beta-Ge3N4 [#176] was studied in PBE0, where its computed band gap equals 4.43 eV.

When Cu3Pd (Fm-3m) is measured, the band gap is 0 eV (a metal, no gap). L12 Cu3Pd [#221] was studied in GGA-PBE, where its computed band gap equals 0.00 eV.

Experiment gives BN (F-43m) at ambient pressure a volume of 5.91 Å³/atom (diffraction). BN [#42] (at a pressure of 3 GPa) was studied in rev-vdW-DF2, where its volume equals 8.4 Å³/atom.

Ni3Sn2Bi2 [#8] ((010) plane strained biaxially by -1%) was studied in LDA (remark: doubtful: the k-mesh, or the interpolation on it, may be too coarse), where its density of states within about 0.2 eV of the Fermi level equals 0.423 states/eV per atom.